Computed values

compound  space group  method  result  measured
KSrCrF6  P-31c  HSE  magnitude of the largest Cr magnetic moment within atomic spheres 2.44 Bohr magnetons  -
NaFe2(SO3)2(OH)·H2O  No. 2  HSE  magnitude of the largest Fe magnetic moment within atomic spheres 3.48 Bohr magnetons  -
Ir2LaO6  No. 162  HSE  magnitude of the largest Ir magnetic moment within atomic spheres 0.66 Bohr magnetons; magnitude of the largest O magnetic moment within atomic spheres 0.18 Bohr magnetons  -
nickel(II) carbonate  No. 62  HSE  magnitude of the largest Ni magnetic moment within atomic spheres 1.74 Bohr magnetons  NiCO3 (R-3c): ordered moment 1.9 μB (for Ni, at 4.5 K, by neutron diffraction, on a powder)
O12ReY6  No. 148  HSE  magnitude of the largest Re magnetic moment within atomic spheres 0.47 Bohr magnetons  -
Fe3O8Te  No. 3  HSE  magnitude of the largest Fe magnetic moment within atomic spheres 4.01 Bohr magnetons; magnitude of the largest O magnetic moment within atomic spheres 0.12 Bohr magnetons  -
Bi6FeNb3O18  No. 1  HSE  magnitude of the largest Fe magnetic moment within atomic spheres 3.92 Bohr magnetons; magnitude of the largest O magnetic moment within atomic spheres 0.19 Bohr magnetons  -
SbTe3Ti3  No. 176  HSE  magnitude of the largest Ti magnetic moment within atomic spheres 0.83 Bohr magnetons  -
CFeNa2O7S  No. 11  HSE  magnitude of the largest Fe magnetic moment within atomic spheres 3.42 Bohr magnetons  -
Cl6Li3Mo  No. 163  HSE  magnitude of the largest Mo magnetic moment within atomic spheres 2.11 Bohr magnetons  -
Ni2CrV3(PO4)6  P1  HSE  magnitude of the largest Cr magnetic moment within atomic spheres 2.41 Bohr magnetons; magnitude of the largest Ni magnetic moment within atomic spheres 1.78 Bohr magnetons; magnitude of the largest V magnetic moment within atomic spheres 1.50 Bohr magnetons  -
Th4UO10  R-3m  HSE  magnitude of the largest U magnetic moment within atomic spheres 1.75 Bohr magnetons  -
Fe7O24P6  No. 2  HSE  magnitude of the largest Fe magnetic moment within atomic spheres 4.02 Bohr magnetons; magnitude of the largest O magnetic moment within atomic spheres 0.11 Bohr magnetons  -
GaInMn2O6  No. 146  HSE  magnitude of the largest Mn magnetic moment within atomic spheres 4.10 Bohr magnetons  -
FeMn2NbO6  No. 146  HSE  magnitude of the largest Mn magnetic moment within atomic spheres 4.19 Bohr magnetons; magnitude of the largest Fe magnetic moment within atomic spheres 3.94 Bohr magnetons  -
CrO8P2Tl  No. 148  HSE  magnitude of the largest Cr magnetic moment within atomic spheres 1.71 Bohr magnetons; magnitude of the largest Tl magnetic moment within atomic spheres 0.29 Bohr magnetons; magnitude of the largest O magnetic moment within atomic spheres 0.20 Bohr magnetons  -
B2Ce5N6  No. 12  HSE  magnitude of the largest Ce magnetic moment within atomic spheres 0.92 Bohr magnetons  -
KSrZnF6  Imma  HSE  magnitude of the largest Zn magnetic moment within atomic spheres 0.30 Bohr magnetons; magnitude of the largest F magnetic moment within atomic spheres 0.17 Bohr magnetons  -
CeCl8Li2Pu  No. 10  HSE  magnitude of the largest Pu magnetic moment within atomic spheres 4.70 Bohr magnetons; magnitude of the largest Ce magnetic moment within atomic spheres 0.98 Bohr magnetons  -
Ca3Fe2Hf2O12Si  No. 142  HSE  magnitude of the largest Fe magnetic moment within atomic spheres 3.82 Bohr magnetons; magnitude of the largest O magnetic moment within atomic spheres 0.15 Bohr magnetons  -
CoCl2·4H2O  P21/c  HSE  magnitude of the largest Co magnetic moment within atomic spheres 2.63 Bohr magnetons  -
As2K2LiTi  No. 72  HSE  magnitude of the largest Ti magnetic moment within atomic spheres 0.86 Bohr magnetons  -
CrF6Mg2  No. 136  HSE  magnitude of the largest Cr magnetic moment within atomic spheres 3.18 Bohr magnetons  -
CoNbO7Sr3  No. 1  HSE  magnitude of the largest Co magnetic moment within atomic spheres 2.97 Bohr magnetons; magnitude of the largest O magnetic moment within atomic spheres 0.15 Bohr magnetons  -